Q: What does PBE+D3(BJ) give for Al5 As3 In1 N3 (P3m1) (pressure: 2 GPa)?
A: The electronic density of states near the Fermi level (within about 0.4 eV) is 0.205 states/eV per atom.

Q: What does LAK give for Li8VO6 (R-3) (at 2.5 GPa)?
A: The electronic density of states near the Fermi level (within about 0.4 eV) is 0.185 states/eV per atom, the spin polarisation in the vicinity of the Fermi level is 100 % and the largest on-site spin moment is 1.006 μB.

Q: What does r2SCAN+SOC give for Au4 Cu3 Pd1 Sn4 (C2/m) (uniaxial strain ε = -2.4% along [001])?
A: The electronic density of states near the Fermi level (within about 0.4 eV) is 0.318 states/eV per atom.

Task: estimate the PBEsol result for Co2 Li3 O6 Zn1 (C2/m) (remark: doubtful).
Answer: electronic density of states near the Fermi level (within about 0.4 eV) 0.378 states/eV per atom and spin polarisation in the vicinity of the Fermi level -55.83 %

Q: What does PBE give for iron distannide (FeSn2) (Fmmm)?
A: The electronic density of states near the Fermi level (within about 0.4 eV) is 0.551 states/eV per atom and the largest on-site spin moment is 1.866 μB.
In the lab, FeSn2 (I4/mcm) shows an ordered moment of 1.7 μB (for Fe, at 5 K).

Task: estimate the PBEsol result for Ti3TaSi8 (C222).
Answer: electronic density of states near the Fermi level (within about 0.4 eV) 0.280 states/eV per atom

Q: What does PBE give for Co4 Fe7 Mn3 (P4/mmm)?
A: The electronic density of states near the Fermi level (within about 0.4 eV) is 0.994 states/eV per atom, the spin polarisation in the vicinity of the Fermi level is 7.37 % and the largest on-site spin moment is 2.811 μB.

Q: What does LDA give for S1 Se4 Sn4 Te3 (Pm) (lattice parameters set to Mo4SSe4Te3 values)?
A: The electronic density of states near the Fermi level (within about 0.4 eV) is 0.374 states/eV per atom.

Task: estimate the PBEsol result for Li2La2GaSi2 (Cmc21).
Answer: electronic density of states near the Fermi level (within about 0.4 eV) 0.459 states/eV per atom

Task: estimate the LAK result for Mo1 N2 W1 (P3m1).
Answer: electronic density of states near the Fermi level (within about 0.4 eV) 0.545 states/eV per atom

Task: estimate the PBE result for Pb3 Sc5 (P6_3/mcm).
Answer: electronic density of states near the Fermi level (within about 0.4 eV) 0.781 states/eV per atom

Task: estimate the rSCAN result for a freestanding sheet of copper(II) oxide (CuO).
Answer: electronic density of states near the Fermi level (within about 0.4 eV) 0.426 states/eV per atom

Q: What does PBEsol give for Cu3 Sb4 V2 (P6_3/mmc) (uniaxial strain ε = -2.25% along [1-100])?
A: The electronic density of states near the Fermi level (within about 0.4 eV) is 0.452 states/eV per atom, the total energy per atom referenced to zero strain is 5.080 meV per atom and the uniaxial stress (tension positive) is -3.933 GPa.

Q: What does PBEsol give for YBa2Cu3O7 (Pmmm) (remark: doubtful)?
A: The electronic density of states near the Fermi level (within about 0.4 eV) is 0.326 states/eV per atom.

Q: What does PBEsol give for Cd2Re2O7 (Fd-3m)?
A: The electronic density of states near the Fermi level (within about 0.4 eV) is 0.582 states/eV per atom, the spin polarisation in the vicinity of the Fermi level is -4.73 % and the largest on-site spin moment is 0.189 μB.

Q: What does r2SCAN give for Hf1 N6 Ti4 Zr1 (C2/m) (uniaxial strain ε = +0.8% along [001])?
A: The electronic density of states near the Fermi level (within about 0.4 eV) is 0.373 states/eV per atom, the total energy per atom referenced to zero strain is 0.832 meV per atom and the uniaxial stress (tension positive) is 3.249 GPa.

Task: estimate the revPBE result for Si2 Sn1 (P3m1) (remark: doubtful).
Answer: electronic density of states near the Fermi level (within about 0.4 eV) 0.136 states/eV per atom

Task: estimate the PBEsol result for HfPt6Si6 (P6/mmm) (remark: doubtful).
Answer: electronic density of states near the Fermi level (within about 0.4 eV) 0.460 states/eV per atom

Q: What does PBE give for Ta5MoC6 (Cmmm)?
A: The electronic density of states near the Fermi level (within about 0.4 eV) is 0.369 states/eV per atom.

Q: What does PBE give for Ti3SiS8 (C2/m)?
A: The electronic density of states near the Fermi level (within about 0.4 eV) is 0.210 states/eV per atom.

Task: estimate the r2SCAN result for As1 B3 Ga3 N5 (P3m1) (pressure: 0.5 GPa).
Answer: electronic density of states near the Fermi level (within about 0.4 eV) 0.108 states/eV per atom

Task: estimate the r2SCAN result for Mo7 N8 Ru1 (P-3m1) (biaxially strained by -0.5% in the (0001) plane).
Answer: electronic density of states near the Fermi level (within about 0.4 eV) 0.455 states/eV per atom

Task: estimate the WC result for Si11 Sn1 (C222) (pressure: 3 GPa).
Answer: electronic density of states near the Fermi level (within about 0.4 eV) 0.361 states/eV per atom

Task: estimate the r2SCAN result for Si8 Ti5 Zr3 (Pmm2) (pressure: 2 GPa).
Answer: electronic density of states near the Fermi level (within about 0.4 eV) 0.514 states/eV per atom